Simulation summary

crystal	symmetry	system	functional	remark	result	lab value
Si2H2Cl4	P2_1/c	-	LAK	doubtful	hole mass (harmonic mean over directions) 5.921 m_e	-
LaSb	P4/mmm	-	PBEsol	-	formation energy -1.08 eV/atom	LaSb (Fm-3m): formation enthalpy -261.1 kJ/mol, or -1.353 eV/atom (300 K, direct-reaction isoperibol calorimetry)
Sr2PbS3	Immm	-	HSE06	-	calculated band gap 2.88 eV	-
BaAsTe2F	C2/m	-	PET-MAD-S 1.6+D3(BJ) (machine-learned potential)	doubtful: it relaxed to a cell whose proportions differ from the given one's by over 8%	lowest optical phonon at the zone centre (negative if imaginary) -74.46 cm⁻¹	-
Ca2LaPt2PdGa3	Amm2	-	HSE06	-	volume 20.7 Å³/atom	-
SrMoFeP2	I-4m2	spins parallel	mBEEF	-	calculated band gap 0.00 eV	-
Fe4IrAl5	P4/mmm	(001) in-plane biaxial strain of -0.8%	MGGAC	-	density of states within about 0.2 eV of the Fermi level 0.837 states/eV per atom; spin polarisation near the Fermi level -60.37 %; largest spin moment on one atom 2.218 μB	-
Pt4In3Tl	Fmmm	-	rev-vdW-DF2	-	density of states within about 0.2 eV of the Fermi level 0.393 states/eV per atom	-
Ag2GaBSe4	I-42m	-	HSE06	-	calculated band gap 0.96 eV	-
C3H9ClSn	P2_1/m	at 1 gigapascals	HSE06+D3	-	calculated smallest direct gap 6.184 eV	-
CuAs2O4	P42/mbc	-1.5% biaxial strain in the (110) plane	rev-vdW-DF2	-	volume 14.6 Å³/atom	unstrained CuAs2O4 (P42/mbc): volume 14.65 Å³/atom (diffraction)
PtTiGeSi	P4mm	-	PET-OMat-S (machine-learned potential)	-	bulk modulus 136 GPa	-
KIrS2	P-3m1	-	evGW0@PBEsol	-	calculated band gap 2.12 eV	-
PdSn4	Ccce	-	LAK	-	calculated band gap 0.00 eV	-
ZrTaGaC	P-3m1	-	MS1	-	formation energy -0.63 eV/atom	-
InAlTe2	Pnma	-	PBEsol	without LO-TO splitting	highest zone-center phonon 345 cm-1	-
MnFe11Ir4	Pm-3m	-0.8% biaxial strain in the (001) plane	OFR2	-	magnetic moment 2.20 μB/atom	-
BaSnCl4	P4/mmm	-	PET-MAD-S 1.6 (machine-learned potential)	-	formation energy -2.03 eV/atom	-
PbSnMg2Se4	R3m	-	PET-OMat-S (machine-learned potential)	-	elastic constant C44 35.88 GPa; Poisson's ratio (Hill average) 0.271; longitudinal speed of sound in a polycrystal 3.939 km/s; transverse speed of sound in a polycrystal 2.209 km/s; elastic Debye temperature 250.8 K	-
Zr4NbN4	I4/m	-	MACE-MPA-0 (machine-learned potential)	-	lowest optical phonon at the zone centre (negative if imaginary) 103.5 cm⁻¹	-
BaPdCuGa	R3m	-	PBEsol	-	formation energy -0.44 eV/atom	-
NbMoSe4	R3m	at 4 gigapascals	r2SCAN+D3(BJ)	-	density of states within about 0.4 eV of the Fermi level 0.365 states/eV per atom	-
33R-SiC	R3m	+2.4% biaxial strain in the (10-10) plane, other dimensions held	PET-OMAD-S (machine-learned potential)	-	energy relative to the unstrained cell 19.61 meV/atom; mean in-plane stress, positive in tension 12.04 GPa	-
Sr2CuF6	Cmce	+1% uniaxial deformation along [100]	PBEsol	-	volume 14.9 Å³/atom	unstrained Sr2CuF6 (Cmce): volume 14.88 Å³/atom (diffraction)
Zr3Ga3Al2	Pmmm	(100) in-plane biaxial strain of -0.75%	r²SCAN	-	density of states within about 0.2 eV of the Fermi level 0.456 states/eV per atom; energy relative to the unstrained cell 1.238 meV/atom; mean in-plane stress, positive in tension -1.425 GPa	-
CsLaPb2O6	P4/mmm	-	r²SCAN	-	volume 15.7 Å³/atom	-
Ge2Al2S5	P-3m1	-	r²SCAN	doubtful: it includes the strain energy of another functional's geometry	formation energy -0.68 eV/atom	-
Cu2SnTe3	Cc	-1% uniaxial strain along [001]	r²SCAN	-	density of states within about 0.4 eV of the Fermi level 0.181 states/eV per atom; energy relative to the unstrained cell 0.598 meV/atom; uniaxial stress, positive in tension -0.618 GPa	-
BaMg2LaCu	P4/mmm	-	SevenNet-l3i5 (machine-learned potential)	-	lowest optical phonon at the zone centre (negative if imaginary) -72.66 cm⁻¹	-
Al4ZrGeS10	Amm2	+1% biaxial strain in the (100) plane	r²SCAN	-	longest distance from Ge to its first shell of neighbours 2.543 Å; strain normal to the (100) plane -0.761 %	-
Ca2SbI	P3m1	-	PET-OMat-S+D3(BJ) (machine-learned potential)	-	formation energy -1.33 eV/atom	-
SrHfSn2O6	F-43m	-	r2SCAN+rVV10	-	volume 13.6 Å³/atom	-